Calculated properties

DFT (r2SCAN) gives a NbRh(110) slab (space group P4/mmm) (10.0 Å thick film) a mean nearest-neighbour distance of 2.732 Å, a geometric slab thickness excluding atomic radii of 7.910 Å and a minimum interatomic distance of 2.702 Å.
DFT-LDA predicts that a substitutional lead impurity at the indium site (next to 6 In and 6 Nb) in TiNbInC (space group P-6m2) (1 out of 8) has an electronic DOS in a window of about ±0.4 eV centered on the Fermi energy of 0.401 states/eV per atom.
DFT (PBEsol) gives ordered Ta0.5Nb0.5P (space group Pc) (remark: without LO-TO splitting) a highest-frequency Γ mode without LO–TO splitting of 416 1/cm.
PET-OMat-S (machine-learned potential) gives a face-centered cubic Li(001) slab (17.2 Å thick film) a γ_surf of 0.44 J/m².
SCAN gives a Pb4CdSTe4(11-20) slab (space group R3m) (6.6 Å thick film) an IP of 4.73 eV.
GFN1-xTB (tight binding) gives a substitutional antimony impurity at the niobium site in NbWSe4 (space group P-6m2) (1 out of 4) an electronic DOS in a window of about ±0.4 eV centered on the Fermi energy of 0.454 states/eV per atom.
EAM (force field) predicts that CuAl4 (space group Immm) has a volume per atom of 14.3 A^3/atom.
DFT (PBEsol) gives MgHf2O5 (space group Cmcm) an incompressibility of 161 GPa.
revPBE gives an ordered Hf0.5Zr0.5N(010) slab (space group C2/m) (8.1 Å thick film) (remark: doubtful: it includes the strain energy of another functional's geometry) a γ_surf of 2.65 J/m².
PW91 predicts that LiLaAg2 (space group P4/mmm) has a volume per atom of 23.1 A^3/atom.
MEAM (force field) predicts that a body-centered cubic W(111) slab (14.6 Å thick film) has a γ_surf of 4.00 J/m². When W (Im-3m) is measured, the mean surface energy is 2.9 J/m² (crystal-vapor).
DFT (PBE) predicts that WNbO4 (space group Cmmm) has an electronic DOS in a window of about ±0.2 eV centered on the Fermi energy of 0.492 states/eV per atom.
PET-OMAD-S (machine-learned potential) gives HfTa4C5 (space group C2/m) an incompressibility of 291 GPa.
SCAN predicts that YB6 (space group Pm-3m) has an electronic DOS in a window of about ±0.4 eV centered on the Fermi energy of 0.117 states/eV per atom.
r2SCAN+rVV10 predicts that a neutral hafnium vacancy (site 1 of 3) in Hf3Se5Te (space group P3m1) (36-atom supercell) has an electronic DOS in a window of about ±0.4 eV centered on the Fermi energy of 0.159 states/eV per atom.
DFT (PBEsol) gives a RhCo(10-10) slab (space group R-3m) (6.1 Å thick film) a calculated VBM–CBM gap of 0.00 eV.
DFT (r2SCAN) predicts that neutral antisite germanium on the silicon sublattice (next to 1 C) in Si2CGe (space group R3m) (28-atom supercell) has an average displacement of first-nearest-neighbor atoms away from the defect site of 0.043 Å and a largest host-atom relaxation distance of 0.055 Å.
DFT (PBEsol) gives a neutral P vacancy (site 2 of 6) in beta-RuP4 (space group P-1) (30-atom cell, P-rich) an E_f of 3.29 eV.
DFT-LDA gives a BaCd2Sb2(10-11) slab (space group P-3m1) (7.3 Å thick film) an IP of 3.80 eV.
BLYP predicts that an ordered CrAs0.5Sb0.5(11-20) slab (space group P-6m2) (5.7 Å thick film) has an electronic DOS in a window of about ±0.2 eV centered on the Fermi energy of 0.549 states/eV per atom, a spin polarization near the Fermi level of 51.71 % and a largest atomic spin magnetic moment of 3.379 Bohr magnetons.
r2SCAN+D3(BJ) predicts that a substitutional antimony impurity at the sulfur site (site 4 of 5) in ordered W0.5Mo0.5S1.25Se0.75 (space group P3m1) (1 out of 15) has a unit-cell parameter a of 3.231 Å, a c-axis lattice parameter of 25.41 Å, a ⟨d⟩ from the doped site to its 3 NNs of 2.741 Å and a relative change in volume per atom of 1.575 %.
DFT (PBEsol) gives ordered AlAs0.25P0.75 (space group P-43m) an incompressibility of 83 GPa.
HSE06@PBE gives a nanosheet of YLuCl6 (space group C2) (1-layer) a calculated smallest valence-to-conduction band gap at the same k-point of 6.692 eV.
DFT (PBEsol) gives Mg2TiSiO6 (space group R3) a mass per unit volume of 3.942 g/cm³, a mean nearest-neighbour distance of 1.857 Å, a unit-cell parameter a of 4.959 Å, a c-axis lattice parameter of 13.09 Å, an average distance d_avg from Si to the 6 nearest atoms of 1.814 Å and an average distance d_avg from Ti to the 6 nearest atoms of 1.971 Å.
DFT (r2SCAN) gives Mg5ZnO6 (space group P-6m2) a unit-cell parameter a of 3.478 Å and a c-axis lattice parameter of 12.62 Å.
PBE0@PBE predicts that a TlCl(001) slab (space group Fm-3m) (6.5 Å thick film) has a calculated smallest valence-to-conduction band gap at the same k-point of 5.049 eV. In the lab, bulk TlCl (Pm-3m) shows a smallest direct gap of 3.42 eV.
DFT (PBE) gives the (010) surface of Al3As2Sb (space group Imm2) (6.3 Å film) a mean nearest-neighbour distance of 2.511 Å, a geometric slab thickness excluding atomic radii of 4.627 Å and a minimum interatomic distance of 2.475 Å.
DFT (PBE) gives Ba3SrSn4O12 (space group P-42m) (remark: doubtful) a hole conductivity effective mass (directional harmonic mean) of 1.728 m_e.
DFT (PBEsol) gives a TiGeO4(010) slab (space group Cmmm) (6.4 Å thick film) a mean nearest-neighbour distance of 1.842 Å, a geometric slab thickness excluding atomic radii of 5.970 Å and a minimum interatomic distance of 1.791 Å.
r2SCAN+rVV10 gives an IrPd2NiGe2(001) slab (space group P-4m2) (12.7 Å thick film) a calculated VBM–CBM gap of 0.00 eV.
DFT (r2SCAN) gives Cu2Sb-type MnAlGe an electronic DOS in a window of about ±0.2 eV centered on the Fermi energy of 0.344 states/eV per atom, a spin polarization near the Fermi level of 41.06 % and a largest atomic spin magnetic moment of 2.411 Bohr magnetons. In the lab, it shows an ordered moment of 1.7 μB (Cu2Sb type, for Mn, M(I) site).
optB88-vdW predicts that LiLa2RuO6 (space group P21/c) (remark: not the ground state) has a largest atomic spin magnetic moment of 1.792 Bohr magnetons. When it is measured, the ordered moment is 2.2 μB (powder, for Ru, neutron diffraction).